tetragonal Mg2CrPt3 (P4/mmm, No. 123); DFT (r2SCAN); density ρ 12.52 g/cm3; cohesive energy per atom 4.71 eV/atom; total density of states (TDOS) at E_F 0.55 per eV per atom
orthorhombic Sr2CoSbO6 (Cmc21, No. 36); DFT (r2SCAN); density ρ 5.90 g/cm3; decomposition energy (negative if stable) 41 meV/atom; cohesive energy per atom 5.01 eV/atom
NaLiTe (P63/mmc), no spin; DFT (r2SCAN); incompressibility 23 GPa
NaTlPb2F6 (P3m1); DFT (r2SCAN); density ρ 7.14 g/cm3; decomposition energy (negative if stable) 58 meV/atom; cohesive energy per atom 3.85 eV/atom
monoclinic Cu2Mn3O8 (C2/m, No. 12); a Pourbaix diagram (r2SCAN+rVV10, with tabulated energies of ions and oxides); maximum fraction of atoms other than O and H dissolved or released as gas at pH 14 between 0.6 and 1.5 V 100 %; V(O-containing solid products)/V(parent) at maximum ΔG_pbx over 0.6 to 1.5 V, pH 14 0.0; maximum Pourbaix decomposition energy at pH 14 from 0.6 to 1.5 V 0.17 eV/atom
NaFe2O3 (Pc); r2SCAN+U; E_form -1.66 eV/atom
monoclinic Li2PdF6 (C2/m, No. 12); r2SCAN+rVV10; E_form -2.27 eV/atom
tetragonal TiNi9Si2 (P4/mmm, No. 123); DFT (r2SCAN); density ρ 8.16 g/cm3; decomposition energy (negative if stable) 6 meV/atom; cohesive energy per atom 5.10 eV/atom; total density of states (TDOS) at E_F 0.40 per eV per atom
orthorhombic CsK2H3 (Immm, No. 71); r2SCAN+rVV10; volume 26.1 Å³ per atom
monoclinic RbKAu2S6 (C2, No. 5); r2SCAN+rVV10; E_form -0.51 eV/atom
K3LuSb2 (Ibam); DFT (r2SCAN); E_form -0.80 eV/atom
Cl2O (I41/amd); r2SCAN+D4; lattice energy 40.3 kJ mol⁻¹; lattice energy E_latt excluding the dispersion term 24.3 kJ mol⁻¹
rhombohedral CaSnN2 (R-3m, No. 166); r2SCANh; calculated minimum vertical gap between the valence and conduction bands 2.92 eV; calculated band gap with SOC 2.89 eV; density ρ 5.99 g/cm3; decomposition energy (negative if stable) -82 meV/atom [measured: band gap 2.3 eV (UV-vis diffuse reflectance)]
MgHg3In2 (P-6m2); DFT (r2SCAN); E_form -0.04 eV/atom
gamma-CuI; hybrid DFT (HSE06); calculated energy gap 2.67 eV [measured: band gap 2.95 eV (sphalerite, 298 K, direct)]
rhombohedral TlLuSe2 (R-3m, No. 166); r2SCAN+rVV10; volume 27.4 Å³ per atom
triclinic Na2FeO3 (P1, No. 1); r2SCAN+U; density ρ 3.76 g/cm3
tetragonal Sr2Rh3CuP4 (P-4m2, No. 115); DFT (r2SCAN); net magnetization 0.00 μ_B/atom
Li2BaGeSe4 (I-42m); DD-RSH-CAM with spin-orbit coupling; calculated difference between the lowest direct and fundamental band gaps (E_dir − E_g) in DD-RSH-CAM 0.00 eV
cubic Co7PN (F-43m, No. 216); DFT (PBE); volume 10.3 Å³ per atom
orthorhombic SbTeI (Pnma, No. 62); optB86b-vdW; calculated energy gap 0.79 eV [measured: SbTeI (phase not stated): optical gap 1.28 eV (in the basal plane, light polarised E perpendicular to c)]
orthorhombic KVO2 (Pna21, No. 33); DFT (r2SCAN); largest local moment 1.46 μ_B; J_s 0.36 T; energy of the lowest non-ferromagnetic order relative to the ferromagnetic state 15 meV per magnetic atom
cubic V2FeH6 (Fm-3m, No. 225); DFT (r2SCAN); largest local moment 2.05 μ_B; J_s 1.21 T; absolute DOS spin polarization at E_F 99 %; energy of the lowest non-ferromagnetic order relative to the ferromagnetic state 78.9 meV per magnetic atom
orthorhombic CsTi2ICl4 (Cmmm, No. 65); r2SCAN+U+rVV10; net magnetization 0.00 μ_B/atom
monoclinic NaTi2VO6 (C2/m, No. 12); r2SCAN+U (remark: the magnetic order is undecided); largest local moment 1.44 μ_B; J_s 0.20 T; energy of the lowest non-ferromagnetic order relative to the ferromagnetic state 0.0 meV per magnetic atom
trigonal Bi2Sn2Te2S3 (P-3m1, No. 164); hybrid DFT (HSE06); calculated minimum vertical gap between the valence and conduction bands 0.41 eV
tetragonal CoFe2O2F4 (P42/mnm, No. 136); r2SCAN+U; density ρ 4.60 g/cm3; decomposition energy (negative if stable) 42 meV/atom
monoclinic KCo2F7 (C2/m, No. 12); r2SCAN+U; net magnetization 0.00 μ_B/atom
trigonal Ba5Ni5O14 (P-3m1, No. 164); r2SCAN+U (remark: the magnetic order is undecided); largest local moment 1.68 μ_B; J_s 0.00 T; energy of the lowest non-ferromagnetic order relative to the ferromagnetic state 0.0 meV per magnetic atom
CsNbI6 (F-43m); r2SCAN+rVV10; calculated energy gap 0.69 eV
Rb2HgF4 (P4/mmm); hybrid DFT (HSE06); volume 18.8 Å³ per atom
NbRh2Zn (Fm-3m); DFT (PBE); E_form -0.48 eV/atom